{"compound": "rocksalt lithium iodide", "system": "-1.5% biaxial strain in the (001) plane", "experimental value": "unstrained LiI (B1, Fm-3m): density 4.06 g/cm³", "method": "GGA-PBEsol", "crystallographic density D_x [g/cm³]": 4.416, "average nearest-neighbour interatomic distance [Å]": 2.907, "shortest I–X distance (X in the first shell) [Å]": 2.907, "maximum first-shell bond length around iodine [Å]": 2.978, "perpendicular strain ε_⊥ along the (001) normal [%]": 0.908}
{"compound": "Ru-Ir compound Ru3Ir", "space_group": "P-6m2", "method": "RPBE", "volume [Å³ per atom]": 14.2}
{"compound": "layered lithium cobalt dioxide", "space_group": "R-3m", "system": "-2% biaxial strain in the (10-10) plane", "method": "GGA-PBEsol", "m_e* [mₑ]": 1.53}
{"compound": "CsAu", "space_group": "Pm-3m", "system": "+2.4% biaxial strain in the (110) plane", "experimental value": "unstrained CsAu (Pm-3m): volume 38.71 Å³/atom (diffraction)", "method": "GGA-PBEsol", "volume [Å³ per atom]": 36.9}
{"compound": "ordered Li2Se0.75S0.25", "space_group": "Pm-3m", "method": "PBEsol+D3", "remark": "doubtful: it includes the strain energy of another functional's geometry", "enthalpy of mixing ΔH_mix from the Fm-3m end members Li2S and Li2Se [meV atom⁻¹]": 4.912}
{"compound": "sodium lanthanum oxide", "space_group": "R-3m", "method": "GGA-PBEsol", "modulus of rigidity (Hill average) [GPa]": 35.52, "VRH Young's modulus [GPa]": 91.05, "elastic stiffness constant C11 [GPa]": 179.5, "elastic stiffness constant C12 [GPa]": 66.10, "elastic stiffness constant C13 [GPa]": 31.64}
{"compound": "Ti3HfCN3", "space_group": "P4mm", "method": "GFN1-xTB (tight binding)", "bulk modulus K [GPa]": 226}
{"compound": "hcp elemental magnesium", "experimental value": "volume 23.79 Å³/atom (diffraction)", "method": "SevenNet-l3i5 (machine-learned potential)", "volume [Å³ per atom]": 22.9}